{"formula": "cubic PbTiO3", "sg": "Pm-3m", "case": "started as Pmmm", "observed": "PbTiO3 (P4mm): volume 12.63 Å³/atom (diffraction)", "xc": "PBE+U", "volume [Å³ per atom]": 12.5}